First-principles data

compound; symmetry; experiment; method; remark; formation energy [eV/atom]
MgZnAsI; P3m1, No. 156; -; SevenNet-0 (machine-learned potential); -; -0.47
manganese diselenide; Pa-3, No. 205; -; GGA-PBEsol; -; -0.36
PdZnP4; Pc, No. 7; -; GGA-PBE; doubtful: it includes the strain energy of another functional's geometry; -0.22
CuInSb; I4mm, No. 107; -; LDA; -; 0.18
Hf2TiO6; P-3m1, No. 164; -; GGA-PBE; doubtful: it includes the strain energy of another functional's geometry; -3.25
TaSbS5; I4mm, No. 107; -; SevenNet-l3i5 (machine-learned potential); -; -0.13
PtNi3Ge4; Pm, No. 6; -; vdW-DF-cx; doubtful: it includes the strain energy of another functional's geometry; -0.39
AlB3N2P2; Cm; -; PET-MAD-S 1.6 (machine-learned potential); -; -0.50
AlTaN2O; Fmmm, No. 69; -; SCAN; doubtful: it includes the strain energy of another functional's geometry; -1.06
TiSi3O8; C2/m; -; GGA-PBE; -; -2.67
Hg5S4Se; R3m; -; MACE-MPA-0 (machine-learned potential); -; -0.15
Pb3ZrHf2O9; Cmm2, No. 35; -; PBE+rVV10L; doubtful: it includes the strain energy of another functional's geometry; -2.61
Cu5NiSn2; Amm2, No. 38; -; GGA-PBEsol; -; -0.06
thorium titanate; C2/c, No. 15; ThTi2O6 (C2/m): formation enthalpy -3097 kJ/mol, or -3.566 eV/atom (298 K, oxide melt drop solution calorimetry); SevenNet-0 (machine-learned potential); -; -3.37
PbCaSn2O6; I-42m; -; LDA; doubtful: it includes the strain energy of another functional's geometry; -2.13
SnWO5; I4mm, No. 107; -; GGA-PBE; -; -1.69